Formula  Space group  System  Theory  Remark  Result  measured
NbSSe  P-6m2, no. 187  P-6m2 configuration, 5% heteroatomic pairs  DFT-PBE  -  calculated band-gap energy 0.00 eV  -
Co3PdSi4  R3, no. 146  -  MACE-MPA-0 (machine-learned potential)  without LO-TO splitting  maximum zone-center phonon frequency (no LO-TO splitting) 388 cm-1  -
PbGeTi2O6  P4/mmm, no. 123  in the PbGeHf2O6 lattice  DFT-PBE  -  calculated direct band gap 1.651 eV  -
Mo4WTa3N4  P4mm, no. 99  +0.75% biaxial strain parallel to (001)  DFT-PBEsol  -  (001) out-of-plane strain -0.576 %  -
ordered Ba0.5Ca0.5TiO3  Pmm2, no. 25  -  DFT-PBEsol  -  density 5.009 g/cm^3; mean nearest-neighbour distance 2.029 angstrom; lattice parameter a 3.888 angstrom; cell length b 7.766 angstrom; c-axis length 4.052 angstrom; ⟨d_NN⟩ (Ca site, 8-fold coordination) 2.571 angstrom  -
Na2Ba2CS  P-6m2, no. 187  -  WC  -  calculated direct band gap 0.354 eV  -
Ti3Ca2BaO9  Cmmm, no. 65  in the BaSr2Ti3O9 lattice  revPBE  -  electron band mass 0.60 m0  -
Al3PAs2  Cmc21, no. 36  -  hybrid DFT (HSE06)  -  calculated band-gap energy 2.50 eV  -
ordered In0.5Ga0.25Al0.25As  Pmm2, no. 25  under biaxial strain of +3.6% in the (010) plane, other dimensions fixed  CHGNet 0.3.0 (machine-learned potential)  -  energy relative to the unstrained structure 19.47 meV/atom; mean in-plane normal stress in the tension-positive convention 3.000 GPa  -
MoSeTe  P-3m1, no. 164  -  GLLB-SC  -  hole effective mass (harmonic mean over directions) 1.243 m0  -
NiPdPtFe  Pmmm, no. 47  uniaxial strain ε = +2% along [001]  DFT (r2SCAN)  -  net spin moment 1.26 μ_B/atom  -
AlGa2N3  P3m1, no. 156  -  DFT-PBEsol  -  calculated direct band gap 2.342 eV  AlGa2N3 (alloy, P63mc): band gap 4.09 eV (film, photoluminescence peak)
ordered MnSe0.5Te0.5  C222, no. 21  uniaxial strain ε = -1% along [001]  MACE-MPA-0+D3(BJ) (machine-learned potential)  doubtful  average volume per atom 28.0 A^3/atom  -
cubic HfSrO3  Pm-3m, no. 221  P = 6 GPa  GW (G0W0 from PBE)  -  calculated direct band gap 5.871 eV  HfSrO3 (Pnma): band gap 6.1 eV (film, spectroscopic ellipsometry)
ZrPbO3  Cmcm, no. 63  uniaxial strain ε = +2.4% along [100]  HSE06@PBE  -  calculated direct band gap 3.211 eV  -
MnAsP4  Pna21, no. 33  -  DFT-PBE  -  largest local magnetic moment (spin contribution) 0.000 Bohr magnetons  -
ScCu2GaO4  P2/m  -  MACE-MPA-0 (machine-learned potential)  -  E_f -1.96 eV/atom  -
GaKSe2  I-42d, no. 122  +0.8% biaxial strain parallel to (001)  PET-MAD-S 1.6 (machine-learned potential)  -  energy relative to the unstrained structure 0.727 meV/atom; mean in-plane normal stress in the tension-positive convention 0.494 GPa  -
YGa3In2N6  P3m1, no. 156  -1.5% biaxial strain parallel to (0001)  DFT-PBE  -  calculated band-gap energy 0.62 eV  -
ordered Nb0.25Ta0.75  P2/m, no. 10  -  DFT-PBEsol  -  density 14.96 g/cm^3; mean nearest-neighbour distance 2.827 angstrom; lattice parameter a 2.837 angstrom; cell length b 4.635 angstrom; c-axis length 5.450 angstrom; lattice angle β of the conventional cell 100.1 deg  -
VGaLiS4  Imma, no. 74  -  SevenNet-l3i5 (machine-learned potential)  -  VRH shear modulus G 17.47 GPa; aggregate Young's modulus Y (VRH) 47.66 GPa  -
NiCo2Fe  C2/m, no. 12  -  MACE-MPA-0 (machine-learned potential)  -  E_f 0.04 eV/atom  -
hexagonal CdSe  -  -0.75% biaxial strain parallel to (0001)  DFT-PBEsol  -  (0001) out-of-plane strain 0.683 %  -
beta-BiI  -  +3.6% biaxial strain parallel to (100)  r2SCAN+D3(BJ)  -  maximum first-shell Bi–neighbour separation r_max 3.138 angstrom; (100) out-of-plane strain -3.018 %  -